Crystal & Space group & Case & lab value & Functional & Remark & Result \\
\hline
SrCu2O2 & I41/amd, #141 & substitutional Zn impurity at the Cu site, 1 out of 12 & undoped SrCu2O2 (I41/amd): band gap 3.34 eV (polycrystal, spectroscopic ellipsometry) & hybrid DFT (HSE06) & - & calculated largest eigenvalue gap in the neighborhood of the Fermi level 2.271 eV; calculated occupied-unoccupied gap 0.000 eV \\
Sc6Ir5Pt & Cmmm, #65 & neutral Sc vacancy defect (next to 7 Ir, 1 Pt and 6 Sc), simulation box of 36 atoms & - & DFT (PBEsol) & - & electronic density of states near the Fermi level (within about 0.4 eV) 0.330 states/eV per atom \\
ordered Cd0.2Zn0.8Se0.2Te0.8(100) slab & Imm2, #44 & thickness t = 4.3 Å & - & DFT (r2SCAN) & - & CBM depth below vacuum 2.98 eV \\
CrPd2Au6 & C2/m, #12 & - & - & DFT (PBEsol) & not the ground state & calculated bandgap 0.00 eV \\